formula & symmetry & system & experiment & method & remark & result \\
\hline
AgMg$_2$BaSi & I4mm & under biaxial strain of +2% in the (001) plane & - & r²SCAN & - & strain normal to the (001) plane -1.920 % \\
SnHgLi$_2$S$_2$Se$_2$ & Fmm2 & - & - & GGA-PBEsol & - & hole mass (harmonic mean over directions) 0.408 m_e; shear modulus (Hill average) 13.89 GPa; Young's modulus (Hill average) 37.00 GPa; Poisson's ratio (Hill average) 0.332; longitudinal speed of sound in a polycrystal 3.383 km/s \\
C$_6$H$_{10}$F$_6$N$_2$Si & P2/c & - & volume = 9.40 Å³/atom (100 K, diffraction) & r2SCAN+D3(BJ) & - & volume 9.1 Å³ per atom \\
InAl$_3$N$_4$ & Pm-3m & - & - & HSE06+BSE & - & reflectance at 589 nm 17.02 %; refractive index at 589 nm 2.405 \\
Ni$_2$Pt$_2$Pd$_3$Mn$_3$ & P4mm & - & - & PET-OMat-S (machine-learned potential) & - & elastic constant C44 86.96 GPa; Poisson's ratio (Hill average) 0.346; longitudinal speed of sound in a polycrystal 4.410 km/s; transverse speed of sound in a polycrystal 2.140 km/s; elastic Debye temperature 296.7 K \\
reidite (ZrSiO4) & I41/a & at 16 GPa & - & r²SCAN & - & median energy of the optical transitions 10.51 eV \\
SnCdPb$_6$Te$_8$ & P2/m & - & - & SevenNet-0 (machine-learned potential) & - & lowest optical phonon at the zone centre (negative if imaginary) 26.94 cm⁻¹ \\
Ta3PbC & Cmcm & - & - & r²SCAN & - & density of states within about 0.2 eV of the Fermi level 0.525 states/eV per atom; shear modulus (Hill average) 60.37 GPa; Young's modulus (Hill average) 158.6 GPa; Poisson's ratio (Hill average) 0.314; longitudinal speed of sound in a polycrystal 3.869 km/s; transverse speed of sound in a polycrystal 2.015 km/s \\
cubic cesium lead chloride & Pm-3m & under biaxial strain of +1% in the (001) plane & - & AM05 & - & energy relative to the unstrained cell 0.979 meV/atom; mean in-plane stress, positive in tension 0.535 GPa \\
Hf$_5$Ge$_3$ & P6$_3$/mcm & under biaxial strain of -0.5% in the (0001) plane & - & GGA-PBEsol & - & density of states within about 0.4 eV of the Fermi level 0.494 states/eV per atom; energy relative to the unstrained cell 1.161 meV/atom; mean in-plane stress, positive in tension -1.858 GPa \\
TiMn$_2$ZnO$_6$ & R3 & under biaxial strain of -0.75% in the (0001) plane & - & GGA-PBEsol & - & magnetic moment 0.20 μB per atom \\
W$_4$MgCa$_3$O$_{16}$ & C2 & - & - & GGA-PBEsol & doubtful & hole mass (harmonic mean over directions) 2.588 m_e \\